Simulation summary

Within DFT (r2SCAN), tantalum dioxybromide (TaO2Br) (P6/mmm, no. 191) is found to have a shear modulus of 18 GPa and a modulus of elasticity in tension of 46 GPa.
Within DFT (r2SCAN), Sr2AlRhO6 (P63/mmc) is found to have a shear modulus of 57 GPa and a modulus of elasticity in tension of 150 GPa.
Within DFT (r2SCAN), KNaTaWO6 (P4bm) is found to have a shear modulus of 121 GPa and a modulus of elasticity in tension of 301 GPa.
Within r2SCAN+rVV10, cesium lithium cobalt hydride (Cs2LiCoH6) (P-3m1, no. 164) is found to have a shear modulus of 13 GPa and a modulus of elasticity in tension of 32 GPa.
nickel germanide (Ni3Ge) (P63/mmc, no. 194) was studied in DFT (r2SCAN), where its shear modulus equals 73.1 GPa and its modulus of elasticity in tension equals 197 GPa.
Within DFT (r2SCAN), half-Heusler lithium zinc arsenide (F-43m, no. 216) is found to have a shear modulus of 47 GPa and a modulus of elasticity in tension of 112 GPa.
Ba3MgTe2S3 (P63/m, no. 176) was studied in r2SCAN+rVV10, where its shear modulus equals 8 GPa and its modulus of elasticity in tension equals 23 GPa.
Within DFT (r2SCAN), calcium magnesium nitride (Ca2MgN2) (P21/c, no. 14) is found to have a shear modulus of 42 GPa and a modulus of elasticity in tension of 103 GPa.
Within r2SCAN+rVV10, WAs2Te2 (R3m, no. 160) is found to have a shear modulus of 26 GPa and a modulus of elasticity in tension of 62 GPa.
Within r2SCAN+U, BaCu2Ge2O7 (Pnma, no. 62) is found to have a shear modulus of 38 GPa and a modulus of elasticity in tension of 100 GPa.
orthorhombic MgSiN2 (Pna21) was studied in r2SCAN+rVV10, where its shear modulus equals 113 GPa and its modulus of elasticity in tension equals 283 GPa. As measured, MgSiN2 (Pna21) has a shear modulus of 113 GPa (powder) and a Young's modulus of 281 GPa (powder).
Within DFT (r2SCAN), cristobalite-like boron phosphate is found to have a shear modulus of 66 GPa and a modulus of elasticity in tension of 148 GPa.
CuVO2 (C2/m) was studied in r2SCAN+U, where its shear modulus equals 51 GPa and its modulus of elasticity in tension equals 138 GPa.
Within r2SCAN+U, magnesium nickel oxide (MgNiO2) (I41/amd, no. 141) is found to have a shear modulus of 122 GPa and a modulus of elasticity in tension of 302 GPa.
Within DFT (r2SCAN), kyanite (Al2SiO5) is found to have a shear modulus of 134 GPa and a modulus of elasticity in tension of 326 GPa. Experiment gives it a shear modulus of 96.6 GPa (kyanite, 298 K). Experiment gives Al2SiO5 (sillimanite, Pnma) a Young's modulus of 236 GPa (single crystal, isotropic average).
magnesium titanium tantalum nitride (MgTi2Ta2N6) (C2, no. 5) was studied in DFT (r2SCAN), where its shear modulus equals 159 GPa and its modulus of elasticity in tension equals 388 GPa.
Rb6SnI8 (R-3) was studied in r2SCAN+rVV10, where its shear modulus equals 5 GPa and its modulus of elasticity in tension equals 13 GPa.
Mg7Si2Bi2 (Fd-3m, no. 227) was studied in DFT (r2SCAN), where its shear modulus equals 33 GPa and its modulus of elasticity in tension equals 80 GPa.
Within r2SCAN+rVV10, Cs2AgSbSe4 (Fddd, no. 70) is found to have a shear modulus of 6 GPa and a modulus of elasticity in tension of 15 GPa.
nickel tantalate (NiTa2O6) (P321, no. 150) was studied in r2SCAN+U, where its shear modulus equals 109 GPa and its modulus of elasticity in tension equals 281 GPa.
RuS2 (Pbca) was studied in DFT (r2SCAN), where its shear modulus equals 122 GPa and its modulus of elasticity in tension equals 298 GPa.
Within r2SCAN+U, hafnium vanadium oxide (Hf3V4O16) (P-1, no. 2) is found to have a shear modulus of 41 GPa and a modulus of elasticity in tension of 102 GPa.
scandium magnesium boride (Sc3MgB8) (P6/mmm, no. 191) was studied in DFT (r2SCAN), where its shear modulus equals 168 GPa and its modulus of elasticity in tension equals 386 GPa.
MgGaSiAs3 (Cc, no. 9) was studied in r2SCAN+rVV10, where its shear modulus equals 35 GPa and its modulus of elasticity in tension equals 89 GPa.
Ca2(O2)F2 (P-1, no. 2) was studied in r2SCAN+rVV10, where its shear modulus equals 44 GPa and its modulus of elasticity in tension equals 116 GPa.
Within DFT (PBEsol), Hf4CN3 (P3m1) is found to have a shear modulus of 185 GPa and a modulus of elasticity in tension of 452 GPa.
tantalum indium antimonide (Ta6InSb) (Pm-3, no. 200) was studied in DFT (r2SCAN), where its shear modulus equals 42 GPa and its modulus of elasticity in tension equals 119 GPa.
hafnium niobium arsenide (HfNbAs) (Pnma, no. 62) was studied in DFT (r2SCAN), where its shear modulus equals 93 GPa and its modulus of elasticity in tension equals 236 GPa.
Within DFT (PBEsol), hafnium niobium indium antimonide (HfNb5InSb) (Pmm2, no. 25) is found to have a shear modulus of 41 GPa and a modulus of elasticity in tension of 113 GPa.
Within DFT (r2SCAN), FeB-type hafnium monosilicide (Pnma, no. 62) is found to have a shear modulus of 103 GPa and a modulus of elasticity in tension of 255 GPa.
lutetium scandium oxide (Lu2Sc3O7) (C2/m, no. 12) was studied in DFT (r2SCAN), where its shear modulus equals 106 GPa and its modulus of elasticity in tension equals 268 GPa.
iron gallium nitride (Fe2Ga3N5) (I-4m2, no. 119) was studied in DFT (r2SCAN), where its shear modulus equals 88 GPa and its modulus of elasticity in tension equals 228 GPa.